Computed values

Hf4HgCd2TlN2 (C2/m, #12)
functional: DFT-LDA
volume: 16.9 Å³/atom

Rh3Pt3Sn2Bi4 (C2/m, #12), neutral V_Pt defect
functional: r²SCAN+rVV10
net magnetic moment of the vacancy supercell relative to the pristine supercell: 0.00 μB

Al2Se3 (Cc, #9)
functional: HSE06 hybrid DFT
E_f: -0.99 eV/atom
measured: formation enthalpy -566.9 kJ/mol (monoclinic, 298.15 K)

Hf3O5(TeO3) (P-3, #147)
functional: HSE06 hybrid DFT
computed bandgap: 5.80 eV

BeAl2SnAs4 (Pmn2_1, #31)
functional: r²SCAN+rVV10
bulk modulus B: 73 GPa

Lu2Te3 (C2/m)
functional: r²SCAN+D4
bulk modulus B: 27 GPa

ζ-V2O5
functional: HSE06 hybrid DFT
computed minimum direct energy gap: 3.21 eV
measured: V2O5 (Pmmn): smallest direct gap 2.3 eV (powder, diffuse reflectance)

Sn2PBr(01-12) slab (R-3m, #166)
functional: r²SCAN+rVV10
work function φ: 3.97 eV

Tm13Te20 (P2/m, #10)
functional: r²SCAN+rVV10
remark: 4f moments left out
magnetic moment per atom: 0.00 μB per atom

Fe2RhAu2 (I4/mmm, #139)
functional: r2SCAN meta-GGA
remark: the magnetic order is undecided
magnetic moment per atom: 1.51 μB per atom

L21 Cu2TiAl(110) slab, slab: large
functional: RPBE
ΔE_H (RPBE): -0.51 eV

Ta2Ru3Cd2(001) slab (I4/mmm, #139)
functional: r2SCAN meta-GGA
γ_surf: 0.64 J m⁻²